Task: estimate the GGA-PBE result for Mn2PtNi9 in P4/mmm.
Answer: net spin moment 1.06 μB per atom

Task: estimate the PW91 result for Fe2CoNi5 in P4/mmm.
Answer: net spin moment 1.32 μB per atom

Q: What does PBE+U give for Sr3PdCrO6 in C2/c?
A: The net spin moment is 0.00 μB per atom.

Task: estimate the r²SCAN result for V4Ni4SnSi3 in P-43m (remark: doubtful).
Answer: net spin moment 0.33 μB per atom

Task: estimate the GGA-PBEsol result for MnCoB2P2 in Pm.
Answer: net spin moment 0.12 μB per atom

Task: estimate the PBE+U result for PbNbVO6 in R3.
Answer: net spin moment 0.00 μB per atom

Task: estimate the GGA-PBEsol result for Ni2WSn in Fm-3m (with the lattice vectors of Ni2MnSn).
Answer: net spin moment 0.00 μB per atom

Q: What does GGA-PBEsol give for KFeCl3 in Pnma (+0.75% (010) biaxial strain)?
A: The net spin moment is 0.80 μB per atom.

Q: What does PBE+U give for LiYV3O8 in P3m1?
A: The net spin moment is 0.23 μB per atom.

Q: What does HSE give for SrFe2TiO6 in R3?
A: The net spin moment is 0.00 μB per atom.

Q: What does LDA give for FePt2Ni in P4/mmm?
A: The net spin moment is 1.18 μB per atom.

Q: What does GGA-PBE give for HfCo2 in Fd-3m (remark: doubtful)?
A: The net spin moment is 0.19 μB per atom.

Q: What does LDA+U give for BaMn2O3 in Cmmm?
A: The net spin moment is 1.45 μB per atom.

Task: estimate the optB88-vdW result for Co4InGe3 in R3.
Answer: net spin moment 0.13 μB per atom

Q: What does GGA-PBEsol give for TiCoCuNi in P4mm?
A: The net spin moment is 0.05 μB per atom.

Q: What does r²SCAN give for NaLiFe4O6 in P-3m1?
A: The net spin moment is 1.50 μB per atom.

Task: estimate the r²SCAN result for NiTiF6 in Fm-3m (with the lattice vectors of NiZrF6).
Answer: net spin moment 0.25 μB per atom

Q: What does WC give for TiNiCuAl in P4mm?
A: The net spin moment is 0.10 μB per atom.

Q: What does r²SCAN give for ThNi2 in Fd-3m (with the lattice vectors of ThIr2)?
A: The net spin moment is 0.00 μB per atom.

Task: estimate the r²SCAN result for AgVOSe in Pmm2.
Answer: net spin moment 0.49 μB per atom

Q: What does PBE+U give for Mn2SeSO8 in Amm2?
A: The net spin moment is 0.83 μB per atom.

Task: estimate the GGA-PBE result for Mn3Ni3GeP2 in P-6.
Answer: net spin moment 0.86 μB per atom

Q: What does PBE+U give for ScNiBO4 in Pmc21?
A: The net spin moment is 0.00 μB per atom.

Task: estimate the TPSS result for TiNbO4 in I-4m2 (+1.6% uniaxial strain along [110]).
Answer: net spin moment 0.11 μB per atom

Q: What does r²SCAN give for Rb3MnNi2F9 in P63/mmc?
A: The net spin moment is 0.00 μB per atom.

In the lab, unstrained Fe3Se4 (C2/m) shows a saturation moment per atom of 0.1286 μB (powder, experimental value quoted from Lambert-Andron 1969).
Task: estimate the GGA-PBEsol result for Fe3Se4 in C2/m (+0.8% (010) biaxial strain).
Answer: net spin moment 0.56 μB per atom

Q: What does GGA-PBEsol give for Pb2TiVS6 in Pmm2?
A: The net spin moment is 0.10 μB per atom.

Q: What does PBE+U give for Pb3Mn2O7 in I4/mmm?
A: The net spin moment is 0.51 μB per atom.

Q: What does HSE give for H4MnO2Br2 in C2/m (remark: not the ground state)?
A: The net spin moment is 0.56 μB per atom.

Task: estimate the GGA-PBE result for NbCrN2 in P3m1.
Answer: net spin moment 0.36 μB per atom

Q: What does GGA-PBEsol give for full-Heusler MnNi2Ge (7.5 GPa)?
A: The net spin moment is 0.92 μB per atom.

Experiment gives unstrained MnCoNiGe (alloy, Fm-3m) a saturation moment per atom of 1.025 μB (5 K, magnetisation isotherm to 50 kOe).
Q: What does GGA-PBEsol give for MnCoNiGe in F-43m (with the lattice vectors of MnRhNiGe)?
A: The net spin moment is 1.24 μB per atom.